With optB88-vdW, we obtain for TaMo3Se7Te (No. 156) (under an applied pressure of 3 GPa) a volume per atom of 21 Å³ per atom.

Calculations on K2PdSe2 (No. 71) with HSE06 yield a calculated min. direct gap of 2.371 eV.

Calculations on Zn3STe2 (No. 186) with mTASK yield an effective mass of electrons of 0.24 m₀.

Calculations on YPd2In (No. 194) (under an applied pressure of 9 GPa) with CHGNet 0.3.0 (machine-learned potential) yield a volume per atom of 19 Å³ per atom.

Calculations on tetragonal lanthanum oxyfluoride (No. 129) with r²SCAN yield a largest normal-mode wavenumber at the simulation cell's Brillouin-zone center of 536.9 cm⁻¹.

With PBEsol, we obtain for Y4HfZr3Sb4 (No. 12) a near-Fermi-level density of states (DOS, window half-width ≈ 0.4 eV) of 0.888 states/eV per atom, an arithmetic mean of the Voigt and Reuss shear moduli of 45.41 GPa, a Young's modulus (Voigt–Reuss–Hill average) of 116.4 GPa, a largest normal-mode wavenumber at the simulation cell's Brillouin-zone center of 223.7 cm⁻¹, an E_mix (ref. YZrSb and YHfSb, both I4/mmm) of -0.075 meV per atom and a Poisson's ratio (Hill) of 0.281.

With PET-OMAD-S+D3(BJ) (machine-learned potential), we obtain for YInN2 (No. 141) a minimum optical phonon frequency ω_min at the Γ point (imaginary modes negative) of 126.9 cm⁻¹, an average κ_L at 300 K of 9.286 W/m·K, a κ_L (⊥ c, 300 K) of 8.555 W/m·K, a lattice thermal conductivity in the c direction at 300 K of 10.75 W/m·K and an isotopically pure lattice thermal conductivity κ_pure at 300 K, averaged over x, y and z of 9.291 W/m·K.

Calculations on MgZrSb (No. 129) with HSE06 yield a near-Fermi-level density of states (DOS, window half-width ≈ 0.2 eV) of 0.244 states/eV per atom, an arithmetic mean of the Voigt and Reuss shear moduli of 44.25 GPa, a Young's modulus (Voigt–Reuss–Hill average) of 111.2 GPa, a C11 of 117.5 GPa, a C12 of 56.72 GPa and a C13 of 43.08 GPa.

With HSE06, we obtain for W4Nb7Mo (I4/mmm) a volume per atom of 17 Å³ per atom.

Calculations on CdHgIn2F10 (No. 2) with PBEsol (remark: doubtful) yield a m_h* (harmonic average over directions) of 5.219 m₀.

With optB86b-vdW, we obtain for ScIn (No. 123) a near-Fermi-level density of states (DOS, window half-width ≈ 0.4 eV) of 0.888 states/eV per atom.

Calculations on Ti3AgN2 (No. 194) with MACE-MPA-0 (machine-learned potential) yield an arithmetic mean of the Voigt and Reuss shear moduli of 69.93 GPa, a Young's modulus (Voigt–Reuss–Hill average) of 183.0 GPa, a C11 of 290.8 GPa, a C12 of 92.37 GPa, a C13 of 104.5 GPa and a C33 of 252.5 GPa.

With r²SCAN, we obtain for MgZrTeO6 (No. 149) (+2% (11-20) biaxial strain) a volume per atom of 12 Å³ per atom.

With PBEsol, we obtain for CdSnTe2 (No. 166) a volume per atom of 29 Å³ per atom.

Calculations on W3Ta (No. 223) with PET-OMAD-S (machine-learned potential) yield a volume per atom of 16 Å³ per atom.

With SG4, we obtain for YSi2TaO8 (I-4m2) an effective mass of electrons of 1.88 m₀.

Calculations on Mg6In2N (No. 225) with PET-OMAD-S (machine-learned potential) yield an aggregate compressional wave velocity V_P of 4.702 km s⁻¹, an aggregate shear-wave velocity V_S of 2.575 km s⁻¹ and a Debye characteristic temperature from elastic data of 319.9 K.

Calculations on zinc-blende HgSe (F-43m) (-1% biaxial strain in the (110) plane) with r²SCAN yield a volume per atom of 29 Å³ per atom. In the lab, unstrained HgSe (F-43m) shows a volume of 28.07 Å³/atom (diffraction).

With r²SCAN, we obtain for K5AgO2Te (No. 123) a volume per atom of 30 Å³ per atom.

With PBE0@PBE, we obtain for Cd2HgZnTe4 (No. 115) a calculated E_g of 1.9 eV.

Calculations on Be2Zn3S3Te2 (No. 160) with PET-MAD-S 1.6 (machine-learned potential) yield a bulk modulus B_0 of 64 GPa.

Calculations on NbV2In (No. 123) with r²SCAN yield a volume per atom of 17 Å³ per atom.

Calculations on Mg5Ag (No. 155) with r²SCAN yield a mass density of 3.071 g cm⁻³, an average nearest-neighbor distance of 3.055 angstrom, a lattice constant a of 5.369 angstrom, a cell length c of 14.91 angstrom and an average distance from the Ag site to its 12 nearest neighbors of 3.074 angstrom.

Calculations on Y3Zn2In (No. 123) with LDA yield a minimum optical phonon frequency ω_min at the Γ point (imaginary modes negative) of 72.91 cm⁻¹.